First-principles data

When hexagonal VNb3N4 (space group P-6m2) (constrained to the VW3N4 lattice) is calculated with r²SCAN, the DOS within ~0.2 eV of EF is 0.095 states/eV per atom.

Experimentally, unstrained Cu (Fm-3m) has a plasma energy of 8.8 eV (Drude fit to optical data), a plasma energy of 8.4 eV (300 K, infrared Drude fit) and a plasma energy of 8.76 eV (Drude fit to optical data). When Cu (under biaxial strain of +1.6% in the (001) plane) is calculated with GGA-PBEsol, the DOS within ~0.2 eV of EF is 0.299 states/eV per atom, the average vF is 10.84 10⁵ m/s, the intraband plasma frequency ωp (isotropic average) is 9.041 eV, the in-plane Drude plasma frequency is 9.050 eV, the Drude plasma frequency for light polarized along c is 9.023 eV and the product of resistivity and electron mean free path, averaged over directions is 6.569 10⁻¹⁶ Ω m².

When Nb2CIn MAX phase is calculated with GGA-PBE, the DOS within ~0.2 eV of EF is 0.449 states/eV per atom.

We ran GGA-PBE on rhombohedral HfTaVC2 (space group R3m) and found that its DOS within ~0.2 eV of EF is 0.390 states/eV per atom.

When cubic Ta (space group Im-3m) is calculated with GGA-PBE, the DOS within ~0.2 eV of EF is 1.353 states/eV per atom and the average vF is 5.852 10⁵ m/s.

When rock-salt TiC (space group Fm-3m) (+1.6% biaxial strain in the (001) plane) is calculated with optB88-vdW, the DOS within ~0.2 eV of EF is 0.148 states/eV per atom, the intraband plasma frequency ωp (isotropic average) is 3.499 eV, the in-plane Drude plasma frequency is 3.519 eV, the Drude plasma frequency for light polarized along c is 3.459 eV, the product of resistivity and electron mean free path, averaged over directions is 24.36 10⁻¹⁶ Ω m² and the in-plane ρ0 × λ (⊥ c) is 24.01 10⁻¹⁶ Ω m².

We ran GGA-PBEsol on tetragonal IrPtSi2 (space group P4/mmm) and found that its DOS within ~0.2 eV of EF is 0.648 states/eV per atom, its average vF is 5.707 10⁵ m/s, its intraband plasma frequency ωp (isotropic average) is 7.525 eV, its in-plane Drude plasma frequency is 6.923 eV, its Drude plasma frequency for light polarized along c is 8.602 eV and its product of resistivity and electron mean free path, averaged over directions is 6.649 10⁻¹⁶ Ω m².

We ran GGA-PBE on cubic Rb (space group Im-3m) and found that its DOS within ~0.2 eV of EF is 0.744 states/eV per atom and its average vF is 8.814 10⁵ m/s.

We ran LDA on fcc Ca (space group Fm-3m) and found that its DOS within ~0.2 eV of EF is 1.217 states/eV per atom and its average vF is 3.099 10⁵ m/s.

We ran GGA-PBEsol on cubic Nb3Sb (space group Pm-3n) (under an applied pressure of 3 GPa) (remark: doubtful) and found that its DOS within ~0.2 eV of EF is 0.462 states/eV per atom.

When AlB2-type YB2 is calculated with GGA-PBE, the DOS within ~0.2 eV of EF is 0.325 states/eV per atom and the average vF is 6.030 10⁵ m/s.

We ran WC on trigonal TiMoN (space group P3m1) and found that its DOS within ~0.2 eV of EF is 0.400 states/eV per atom and its average vF is 4.944 10⁵ m/s.